{"compound": "alpha-silver gallate", "method": "DD-PBE0", "calculated band gap [eV]": 2.14, "experiment": "band gap 2.5 eV (3-layer polytype, powder, diffuse reflectance)"}
{"compound": "zircon-type ScVO4", "space_group": "I41/amd", "system": "at 6 GPa", "method": "PBEsol", "volume [Å³/atom]": 11.3, "experiment": "ScVO4 (I41/amd) at ambient pressure: volume 11.72 Å³/atom (diffraction)"}
{"compound": "Be2PN3", "space_group": "Cmc21", "method": "r²SCAN+D3(BJ)-ATM", "hole mass (harmonic mean over directions) [m_e]": 0.961}
{"compound": "TaZnF6", "space_group": "P312, trigonal", "method": "PBEsol", "bulk modulus [GPa]": 44}
{"compound": "CaMgW2O8", "space_group": "I-4", "method": "PBEsol", "highest zone-centre vibration of the computed cell [cm⁻¹]": 896.0}
{"compound": "SrNa2GeI6", "space_group": "R3, rhombohedral", "method": "HSE06", "calculated smallest direct gap [eV]": 3.833}
{"compound": "Ca2Au2Ag2Si3Ge", "space_group": "C2", "method": "PET-MAD-S 1.6 (machine-learned potential)", "bulk modulus [GPa]": 86}
{"compound": "BiMgO3", "space_group": "R-3, rhombohedral", "method": "BEEF-vdW", "volume [Å³/atom]": 14.1}
{"compound": "Ga4MgSr", "space_group": "P-6m2, hexagonal", "method": "HISS", "bulk modulus [GPa]": 49}
{"compound": "Tl2MgSiSe4", "space_group": "I-42m, tetragonal", "system": "ε_biax = -1% in the (001) plane", "method": "LDA", "volume [Å³/atom]": 24.1}
{"compound": "NiPdCaP2", "space_group": "F222, orthorhombic", "method": "HSE06", "volume [Å³/atom]": 15.4}
{"compound": "Ga2La3", "space_group": "I4/mmm, tetragonal", "system": "ε_biax = +3% in the (001) plane", "method": "SCAN+rVV10", "volume [Å³/atom]": 27.5}